Within DFT (PBEsol), ZnSnSe2 (space group I4/mcm) is found to have a calculated bandgap energy of 0.00 eV.
Within DFT-LDA, ordered InTe0.5Se0.5 (space group R3m) is found to have a calculated bandgap energy of 0.00 eV.
Within DFT (PBE), a sheet of Ge2SbScSe5 is found to have a calculated bandgap energy of 0.73 eV.
Within DFT (PBEsol), NiCoSi4 (space group R-3m) (-2% uniaxial strain along [11-20]) is found to have a calculated bandgap energy of 0.00 eV.
AlB2N3 (space group Cm) (+3.6% shear strain between [010] and [100]) was studied in rev-vdW-DF2, where its calculated bandgap energy equals 2.54 eV.
ordered In0.5Ga0.5N (space group P3m1) was studied in GW (G₀W₀@PBE), where its calculated bandgap energy equals 0.95 eV. In the lab, In0.5Ga0.5N (alloy, wurtzite, P63mc) shows a band gap of 1.75 eV (film, 295 K, optical absorption).
ordered Ge0.125Si0.875 (space group P-43m) (-0.75% biaxial strain in the (001) plane) was studied in GW (G₀W₀@PBE), where its calculated bandgap energy equals 0.79 eV.
Ta5C3 (space group P63/mcm) was studied in DFT (PBEsol), where its calculated bandgap energy equals 0.00 eV.
MnK2PI (space group Ima2) (spins alternating (110) planes) was studied in DFT (PBE), where its calculated bandgap energy equals 0.92 eV.
Within DFT (PBEsol), MoTiN (space group Imma) (-0.5% uniaxial strain along [010]) is found to have a calculated bandgap energy of 0.00 eV.
Mo3TiS8 (space group P-6m2) (-1% biaxial strain in the (0001) plane) was studied in PBE+D3(BJ), where its calculated bandgap energy equals 0.00 eV.
Within DFT (PBE), Mn2NCl (space group P3m1) (+1.2% biaxial strain in the (0001) plane) is found to have a calculated bandgap energy of 0.00 eV.
A sheet of As2Te3 was studied in WC, where its calculated bandgap energy equals 0.54 eV.
Within DFT (PBE), Ce2ZrO6 (space group Immm) (+1% biaxial strain in the (100) plane) is found to have a calculated bandgap energy of 1.89 eV.
tetragonal PbTiO3 (space group P4mm) (+2.4% uniaxial strain along [100]) was studied in PW91, where its calculated bandgap energy equals 1.93 eV.
Within r2SCANh, TiHfLaKO6 (space group Pmm2) is found to have a calculated bandgap energy of 3.54 eV.
Within DFT (r2SCAN), AlInO3 (space group R-3c) (on the lattice of YAlO3) is found to have a calculated bandgap energy of 2.52 eV.
Within DFT (r2SCAN), InSc2BN4 (space group P2/m) is found to have a calculated bandgap energy of 0.66 eV.
rhombohedral AlBiO3 was studied in PBE+D3(BJ), where its calculated bandgap energy equals 2.83 eV.
V2Sn3S8Se2 (space group P3m1) (+3% biaxial strain in the (0001) plane, other dimensions held) was studied in PBE+D3(BJ), where its calculated bandgap energy equals 0.00 eV.
Within DFT (PBEsol), Nb2CN (space group Cmmm) (P4/mmm order) is found to have a calculated bandgap energy of 0.00 eV.
Within hybrid DFT (HSE06), Hg2Cd4S3Se3 (space group P3m1) is found to have a calculated bandgap energy of 0.83 eV.
Within HSEsol, ScGa2InN4 (space group P3m1) is found to have a calculated bandgap energy of 2.21 eV.
Within vdW-DF-cx, RhAl5 (space group Amm2) is found to have a calculated bandgap energy of 0.00 eV.
Within DFT (PBE), hexagonal MnSb (spins alternating (10-10) planes) is found to have a calculated bandgap energy of 0.00 eV.
Within HSE06@PBE, CaB2SnO6 (space group R-3) is found to have a calculated bandgap energy of 5.45 eV.
Within DFT (PBEsol), TaVBa2O6 (space group P4/mmm) is found to have a calculated bandgap energy of 0.00 eV.
Within DFT (r2SCAN), ordered W0.25Mo0.75O3 (space group Pm) is found to have a calculated bandgap energy of 1.66 eV.
CrTi3N4 (space group C2/m) was studied in DFT (r2SCAN), where its calculated bandgap energy equals 0.00 eV.
In3AlCd2O8 (space group R-3m) (+1.2% biaxial strain in the (0001) plane) was studied in DFT-LDA, where its calculated bandgap energy equals 0.81 eV.
calcite-type AlBO3 (space group R-3c) was studied in DFT (r2SCAN), where its calculated bandgap energy equals 6.82 eV.
Within HSE06@PBE, MgCdHf2O6 (space group R3) is found to have a calculated bandgap energy of 5.04 eV.